Simulation summary

At the DFT (PBEsol) level, a neutral O vacancy (VO) (3-fold site) in Cs$_{2}$PbO$_{3}$ (Cmcm, orthorhombic) (36-atom cell, from the pure elements) shows a ΔE$_{f}$ of 1.23 eV.
At the DFT (r2SCAN) level, a neutral N vacancy (next to 3 Hf and 3 Nb) in Hf3Nb2CN4 (R-3m) (40-atom cell) shows a D(E) averaged from about 0.4 eV below to about 0.4 eV above E$_{F}$ of 0.311 states/eV per atom.
At the PET-OMat-S (machine-learned potential) level, ordered InSb$_{0.25}$P$_{0.75}$ (P$\bar{4}$3m, cubic) shows an average volume per atom of 28.8 Å3/atom.
According to DFT (LDA), a (11$\bar{2}$0)-oriented surface of WMo$_{2}$C$_{3}$ (P$\bar{6}$m2, hexagonal) (5.8 Å film) has a mean nearest-neighbour (NN) spacing of 2.070 Å, a film thickness t from the outermost nuclear positions of 4.112 Å and a closest atom–atom distance of 2.010 Å.
According to vdW-DF, CoNi$_{6}$ (C2/m, monoclinic) (remark: doubtful: it includes the strain energy of another functional's geometry) has a ΔH$_{f}$ of 0.06 eV/atom.
According to DFT (LDA), a F-for-O substitution (next to 2 Co and 4 Li) in lithium cobalt oxide (P4/mmm) (doped with 12.5% fluorine) has a D(E) averaged from about 0.4 eV below to about 0.4 eV above E$_{F}$ of 0.687 states/eV per atom, a spin polarization P close to the Fermi level of -68.68 %, a total magnetic moment per cell of 6.834 μB and a largest on-site spin moment of 2.159 μB.
According to SevenNet-0 (machine-learned potential), a neutral B antisite on the As site (BAs) (site 4 of 5) in Ga$_{3}$B$_{2}$As$_{5}$ (Cm, monoclinic) (30-atom cell, from the pure elements) has a ΔE$_{f}$ of 2.63 eV.
At the DFT (PBE) level, a neutral Si antisite on the Ni site (SiNi) in CoNi$_{2}$Si$_{6}$ (P$\bar{3}$m1, trigonal) (36-atom cell, from the pure elements) (remark: doubtful: it includes the strain energy of another functional's geometry) shows a ΔE$_{f}$ of 3.37 eV.
At the DFT (PBEsol) level, a (110)-oriented surface of beta-thorium tetrachloride (11.9 Å film) shows an electron affinity χ of 4.45 eV.
At the DFT (PBE) level, the (100) surface of Ga2Al3P2As3 (Imm2) (4.0 Å film) shows an E$_{surf}$ of 0.57 J m-2.
At the optB88-vdW level, a neutral Zr antisite on the Ti site (ZrTi) in ZrTi$_{2}$N$_{3}$ (P$\bar{3}$m1, trigonal) (24-atom cell, from the pure elements) (remark: doubtful: it includes the strain energy of another functional's geometry) shows a ΔE$_{f}$ of 0.26 eV.
Experimentally, Ca3SnH2 (Cmcm) has a volume of 21.93 Å³/atom (296 K, diffraction). According to PET-OMat-S (machine-learned potential), Ca3SnH2 (Cmcm) has an average volume per atom of 22.2 Å3/atom.